DFT results

[PBEsol] Co3Ni3P2As4 [Cm, #8]: cell volume per atom = 12.9 Å³ per atom
[rev-vdW-DF2] SnGeS2 [Cmc2_1, #36]: cell volume per atom = 23.2 Å³ per atom
[PBEsol] Zr2W [Cmmm, #65]: cell volume per atom = 19.3 Å³ per atom
[r2SCAN] beta-MoGe2 [I4/mmm, #139]: cell volume per atom = 15.0 Å³ per atom; vs experiment: MoGe2 (Pnma): volume = 15.65 Å³/atom (diffraction)
[PBE] GaAlO3 [R-3, #148], -1.5% biaxial strain in the (0001) plane: cell volume per atom = 9.2 Å³ per atom
[PBEsol] BaS [P6_3/mmc, #194], started as NiAs type: cell volume per atom = 32.0 Å³ per atom; vs experiment: BaS (Fm-3m): volume = 32.58 Å³/atom (diffraction)
[PBEsol] MnNi3Al2 [P4/mmm, #123]: cell volume per atom = 11.8 Å³ per atom
[PET-MAD-S 1.6 (machine-learned potential)] Nb6AlBi [Pm-3, #200]: cell volume per atom = 18.4 Å³ per atom
[MACE-MPA-0 (machine-learned potential)] LiBiF6 [R-3, #148]: cell volume per atom = 15.4 Å³ per atom; vs experiment: volume = 13.55 Å³/atom (diffraction)
[PBE] HfTi3O8 [Cm]: cell volume per atom = 12.8 Å³ per atom
[PBE+D3(BJ)] MgSiO3 [Ibam, #72]: cell volume per atom = 14.1 Å³ per atom; vs experiment: MgSiO3 (Pbca): volume = 10.39 Å³/atom (diffraction)
[PBE] SrPbTi2O6 [P4/mmm], -1% biaxial strain in the (001) plane: cell volume per atom = 12.2 Å³ per atom